Computed values

Crystal & Symmetry & measured & Theory & Remark & Result \\
\hline
monoclinic CuYO$_2$ & No. 13 & - & r2SCAN+U & - & κ$_L$ along a at 300 K (BTE, r2SCAN+U) 11.48 W/m-K; lattice thermal conductivity along the b axis at 300 K (BTE, r2SCAN+U) 6.78 W/m-K; c-axis lattice thermal conductivity at 300 K from the Boltzmann transport equation with r2SCAN+U 11.54 W/m-K; largest eigenvalue of κ$_{lat}$ (r2SCAN+U, phonon BTE, T = 300 K) 13.94 W/m-K; MFP above which phonons contribute half of κ$_L$ at 300 K from the Boltzmann transport equation with r²SCAN+U 24.8 nm; orientation-averaged κ$_{ph}$ at 300 K with all elements monoisotopic (Boltzmann transport, r2SCAN with a Hubbard U correction) 10.09 W/m-K \\
tetragonal MnMg$_4$O$_5$ & No. 87 & - & r2SCAN+U & without scattering by spins & κ$_L$ along a at 300 K (BTE, r2SCAN+U) 19.48 W/m-K; lattice thermal conductivity along the b axis at 300 K (BTE, r2SCAN+U) 19.48 W/m-K; c-axis lattice thermal conductivity at 300 K from the Boltzmann transport equation with r2SCAN+U 18.78 W/m-K; largest eigenvalue of κ$_{lat}$ (r2SCAN+U, phonon BTE, T = 300 K) 19.48 W/m-K; orientation-averaged κ$_{ph}$ at 300 K with all elements monoisotopic (Boltzmann transport, r2SCAN with a Hubbard U correction) 19.75 W/m-K \\
Mg30CoTiO32 & #123 & - & r2SCAN+U & without scattering by spins & κ$_L$ along a at 300 K (BTE, r2SCAN+U) 25.96 W/m-K; lattice thermal conductivity along the b axis at 300 K (BTE, r2SCAN+U) 25.96 W/m-K; c-axis lattice thermal conductivity at 300 K from the Boltzmann transport equation with r2SCAN+U 27.32 W/m-K; largest eigenvalue of κ$_{lat}$ (r2SCAN+U, phonon BTE, T = 300 K) 27.32 W/m-K; orientation-averaged κ$_{ph}$ at 300 K with all elements monoisotopic (Boltzmann transport, r2SCAN with a Hubbard U correction) 27.27 W/m-K \\
monoclinic PtNiO$_3$ & No. 14 & - & r2SCAN+U & without scattering by spins & κ$_L$ along a at 300 K (BTE, r2SCAN+U) 24.93 W/m-K; lattice thermal conductivity along the b axis at 300 K (BTE, r2SCAN+U) 20.32 W/m-K; c-axis lattice thermal conductivity at 300 K from the Boltzmann transport equation with r2SCAN+U 17.16 W/m-K; largest eigenvalue of κ$_{lat}$ (r2SCAN+U, phonon BTE, T = 300 K) 24.96 W/m-K; orientation-averaged κ$_{ph}$ at 300 K with all elements monoisotopic (Boltzmann transport, r2SCAN with a Hubbard U correction) 21.04 W/m-K \\
hexagonal CoBe$_2$CuO$_4$ & No. 194 & - & r2SCAN+U & - & κ$_L$ along a at 300 K (BTE, r2SCAN+U) 150.37 W/m-K; lattice thermal conductivity along the b axis at 300 K (BTE, r2SCAN+U) 150.37 W/m-K; c-axis lattice thermal conductivity at 300 K from the Boltzmann transport equation with r2SCAN+U 55.94 W/m-K; largest eigenvalue of κ$_{lat}$ (r2SCAN+U, phonon BTE, T = 300 K) 150.37 W/m-K; MFP above which phonons contribute half of κ$_L$ at 300 K from the Boltzmann transport equation with r²SCAN+U 79.4 nm; orientation-averaged κ$_{ph}$ at 300 K with all elements monoisotopic (Boltzmann transport, r2SCAN with a Hubbard U correction) 122.98 W/m-K \\
rhombohedral NiZnO$_2$ & No. 166 & - & r2SCAN+U & without scattering by spins & κ$_L$ along a at 300 K (BTE, r2SCAN+U) 12.09 W/m-K; lattice thermal conductivity along the b axis at 300 K (BTE, r2SCAN+U) 12.09 W/m-K; c-axis lattice thermal conductivity at 300 K from the Boltzmann transport equation with r2SCAN+U 12.15 W/m-K; largest eigenvalue of κ$_{lat}$ (r2SCAN+U, phonon BTE, T = 300 K) 12.15 W/m-K; orientation-averaged κ$_{ph}$ at 300 K with all elements monoisotopic (Boltzmann transport, r2SCAN with a Hubbard U correction) 12.37 W/m-K \\
Hf2MoO6 & P-1 & - & r2SCAN+U & without scattering by spins & κ$_L$ along a at 300 K (BTE, r2SCAN+U) 25.11 W/m-K; lattice thermal conductivity along the b axis at 300 K (BTE, r2SCAN+U) 15.60 W/m-K; c-axis lattice thermal conductivity at 300 K from the Boltzmann transport equation with r2SCAN+U 18.21 W/m-K; largest eigenvalue of κ$_{lat}$ (r2SCAN+U, phonon BTE, T = 300 K) 25.13 W/m-K; orientation-averaged κ$_{ph}$ at 300 K with all elements monoisotopic (Boltzmann transport, r2SCAN with a Hubbard U correction) 19.61 W/m-K \\
monoclinic Cu$_2$Sr$_4$O$_7$ & No. 14 & - & r2SCAN+U & - & κ$_L$ along a at 300 K (BTE, r2SCAN+U) 4.34 W/m-K; lattice thermal conductivity along the b axis at 300 K (BTE, r2SCAN+U) 3.31 W/m-K; c-axis lattice thermal conductivity at 300 K from the Boltzmann transport equation with r2SCAN+U 3.57 W/m-K; largest eigenvalue of κ$_{lat}$ (r2SCAN+U, phonon BTE, T = 300 K) 4.43 W/m-K; MFP above which phonons contribute half of κ$_L$ at 300 K from the Boltzmann transport equation with r²SCAN+U 34.6 nm; orientation-averaged κ$_{ph}$ at 300 K with all elements monoisotopic (Boltzmann transport, r2SCAN with a Hubbard U correction) 3.78 W/m-K \\
monoclinic W$_2$SrO$_6$ & No. 12 & - & r2SCAN+U & without scattering by spins & κ$_L$ along a at 300 K (BTE, r2SCAN+U) 5.17 W/m-K; lattice thermal conductivity along the b axis at 300 K (BTE, r2SCAN+U) 5.79 W/m-K; c-axis lattice thermal conductivity at 300 K from the Boltzmann transport equation with r2SCAN+U 3.07 W/m-K; largest eigenvalue of κ$_{lat}$ (r2SCAN+U, phonon BTE, T = 300 K) 5.79 W/m-K; orientation-averaged κ$_{ph}$ at 300 K with all elements monoisotopic (Boltzmann transport, r2SCAN with a Hubbard U correction) 4.70 W/m-K \\
monoclinic Ni$_5$O$_8$ & No. 12 & - & r2SCAN+U & without scattering by spins & κ$_L$ along a at 300 K (BTE, r2SCAN+U) 21.41 W/m-K; lattice thermal conductivity along the b axis at 300 K (BTE, r2SCAN+U) 46.10 W/m-K; c-axis lattice thermal conductivity at 300 K from the Boltzmann transport equation with r2SCAN+U 44.59 W/m-K; largest eigenvalue of κ$_{lat}$ (r2SCAN+U, phonon BTE, T = 300 K) 46.10 W/m-K; orientation-averaged κ$_{ph}$ at 300 K with all elements monoisotopic (Boltzmann transport, r2SCAN with a Hubbard U correction) 39.03 W/m-K \\
monoclinic W$_2$BaO$_6$ & No. 12 & - & r2SCAN+U & without scattering by spins & κ$_L$ along a at 300 K (BTE, r2SCAN+U) 4.01 W/m-K; lattice thermal conductivity along the b axis at 300 K (BTE, r2SCAN+U) 4.38 W/m-K; c-axis lattice thermal conductivity at 300 K from the Boltzmann transport equation with r2SCAN+U 2.21 W/m-K; largest eigenvalue of κ$_{lat}$ (r2SCAN+U, phonon BTE, T = 300 K) 4.38 W/m-K; orientation-averaged κ$_{ph}$ at 300 K with all elements monoisotopic (Boltzmann transport, r2SCAN with a Hubbard U correction) 3.55 W/m-K \\
monoclinic PtFeNaO$_4$ & No. 14 & - & r2SCAN+U & without scattering by spins & κ$_L$ along a at 300 K (BTE, r2SCAN+U) 10.30 W/m-K; lattice thermal conductivity along the b axis at 300 K (BTE, r2SCAN+U) 7.82 W/m-K; c-axis lattice thermal conductivity at 300 K from the Boltzmann transport equation with r2SCAN+U 6.94 W/m-K; largest eigenvalue of κ$_{lat}$ (r2SCAN+U, phonon BTE, T = 300 K) 10.34 W/m-K; orientation-averaged κ$_{ph}$ at 300 K with all elements monoisotopic (Boltzmann transport, r2SCAN with a Hubbard U correction) 8.37 W/m-K \\
CuNb2O6 & Pbcn & - & r2SCAN+U & without scattering by spins & κ$_L$ along a at 300 K (BTE, r2SCAN+U) 3.35 W/m-K; lattice thermal conductivity along the b axis at 300 K (BTE, r2SCAN+U) 5.11 W/m-K; c-axis lattice thermal conductivity at 300 K from the Boltzmann transport equation with r2SCAN+U 4.96 W/m-K; largest eigenvalue of κ$_{lat}$ (r2SCAN+U, phonon BTE, T = 300 K) 5.11 W/m-K; orientation-averaged κ$_{ph}$ at 300 K with all elements monoisotopic (Boltzmann transport, r2SCAN with a Hubbard U correction) 4.51 W/m-K \\
NaCoO2 & Pna21 & NaCoO2 (R-3m): thermal conductivity 37 W/(m K) (in the basal plane, 300 K) & r2SCAN+U & without scattering by spins & κ$_L$ along a at 300 K (BTE, r2SCAN+U) 2.82 W/m-K; lattice thermal conductivity along the b axis at 300 K (BTE, r2SCAN+U) 4.47 W/m-K; c-axis lattice thermal conductivity at 300 K from the Boltzmann transport equation with r2SCAN+U 3.15 W/m-K; largest eigenvalue of κ$_{lat}$ (r2SCAN+U, phonon BTE, T = 300 K) 4.47 W/m-K; orientation-averaged κ$_{ph}$ at 300 K with all elements monoisotopic (Boltzmann transport, r2SCAN with a Hubbard U correction) 3.48 W/m-K \\
orthorhombic NiMgO$_2$ & No. 74 & - & r2SCAN+U & without scattering by spins & κ$_L$ along a at 300 K (BTE, r2SCAN+U) 38.82 W/m-K; lattice thermal conductivity along the b axis at 300 K (BTE, r2SCAN+U) 38.36 W/m-K; c-axis lattice thermal conductivity at 300 K from the Boltzmann transport equation with r2SCAN+U 36.20 W/m-K; largest eigenvalue of κ$_{lat}$ (r2SCAN+U, phonon BTE, T = 300 K) 38.82 W/m-K; orientation-averaged κ$_{ph}$ at 300 K with all elements monoisotopic (Boltzmann transport, r2SCAN with a Hubbard U correction) 38.74 W/m-K \\
rhombohedral Ni$_4$MgO$_8$ & No. 166 & - & r2SCAN+U & without scattering by spins & κ$_L$ along a at 300 K (BTE, r2SCAN+U) 44.46 W/m-K; lattice thermal conductivity along the b axis at 300 K (BTE, r2SCAN+U) 44.46 W/m-K; c-axis lattice thermal conductivity at 300 K from the Boltzmann transport equation with r2SCAN+U 9.68 W/m-K; largest eigenvalue of κ$_{lat}$ (r2SCAN+U, phonon BTE, T = 300 K) 44.46 W/m-K; orientation-averaged κ$_{ph}$ at 300 K with all elements monoisotopic (Boltzmann transport, r2SCAN with a Hubbard U correction) 34.19 W/m-K \\
rhombohedral VTiO$_3$ & No. 161 & - & r2SCAN+U & without scattering by spins & κ$_L$ along a at 300 K (BTE, r2SCAN+U) 14.05 W/m-K; lattice thermal conductivity along the b axis at 300 K (BTE, r2SCAN+U) 14.05 W/m-K; c-axis lattice thermal conductivity at 300 K from the Boltzmann transport equation with r2SCAN+U 16.82 W/m-K; largest eigenvalue of κ$_{lat}$ (r2SCAN+U, phonon BTE, T = 300 K) 16.82 W/m-K; orientation-averaged κ$_{ph}$ at 300 K with all elements monoisotopic (Boltzmann transport, r2SCAN with a Hubbard U correction) 15.05 W/m-K \\
monoclinic SnNiNa$_2$O$_4$ & No. 10 & - & r2SCAN+U & without scattering by spins & κ$_L$ along a at 300 K (BTE, r2SCAN+U) 9.49 W/m-K; lattice thermal conductivity along the b axis at 300 K (BTE, r2SCAN+U) 12.88 W/m-K; c-axis lattice thermal conductivity at 300 K from the Boltzmann transport equation with r2SCAN+U 6.28 W/m-K; largest eigenvalue of κ$_{lat}$ (r2SCAN+U, phonon BTE, T = 300 K) 12.88 W/m-K; orientation-averaged κ$_{ph}$ at 300 K with all elements monoisotopic (Boltzmann transport, r2SCAN with a Hubbard U correction) 9.51 W/m-K \\
PbCoSiO4 & P21 & - & r2SCAN+U & without scattering by spins & κ$_L$ along a at 300 K (BTE, r2SCAN+U) 1.03 W/m-K; lattice thermal conductivity along the b axis at 300 K (BTE, r2SCAN+U) 1.10 W/m-K; c-axis lattice thermal conductivity at 300 K from the Boltzmann transport equation with r2SCAN+U 1.06 W/m-K; largest eigenvalue of κ$_{lat}$ (r2SCAN+U, phonon BTE, T = 300 K) 1.20 W/m-K; orientation-averaged κ$_{ph}$ at 300 K with all elements monoisotopic (Boltzmann transport, r2SCAN with a Hubbard U correction) 1.06 W/m-K \\
MgNiMnF6 & Pna21 & - & r2SCAN+U & without scattering by spins & κ$_L$ along a at 300 K (BTE, r2SCAN+U) 5.73 W/m-K; lattice thermal conductivity along the b axis at 300 K (BTE, r2SCAN+U) 5.37 W/m-K; c-axis lattice thermal conductivity at 300 K from the Boltzmann transport equation with r2SCAN+U 4.14 W/m-K; largest eigenvalue of κ$_{lat}$ (r2SCAN+U, phonon BTE, T = 300 K) 5.73 W/m-K; orientation-averaged κ$_{ph}$ at 300 K with all elements monoisotopic (Boltzmann transport, r2SCAN with a Hubbard U correction) 5.12 W/m-K \\
hexagonal WBO$_3$ & No. 182 & - & r2SCAN+U & without scattering by spins & κ$_L$ along a at 300 K (BTE, r2SCAN+U) 27.15 W/m-K; lattice thermal conductivity along the b axis at 300 K (BTE, r2SCAN+U) 27.15 W/m-K; c-axis lattice thermal conductivity at 300 K from the Boltzmann transport equation with r2SCAN+U 29.18 W/m-K; largest eigenvalue of κ$_{lat}$ (r2SCAN+U, phonon BTE, T = 300 K) 29.18 W/m-K; orientation-averaged κ$_{ph}$ at 300 K with all elements monoisotopic (Boltzmann transport, r2SCAN with a Hubbard U correction) 28.56 W/m-K \\
triclinic Ta$_2$CrMg$_2$O$_8$ & No. 2 & - & r2SCAN+U & without scattering by spins & κ$_L$ along a at 300 K (BTE, r2SCAN+U) 5.52 W/m-K; lattice thermal conductivity along the b axis at 300 K (BTE, r2SCAN+U) 4.31 W/m-K; c-axis lattice thermal conductivity at 300 K from the Boltzmann transport equation with r2SCAN+U 3.79 W/m-K; largest eigenvalue of κ$_{lat}$ (r2SCAN+U, phonon BTE, T = 300 K) 5.74 W/m-K; orientation-averaged κ$_{ph}$ at 300 K with all elements monoisotopic (Boltzmann transport, r2SCAN with a Hubbard U correction) 4.46 W/m-K \\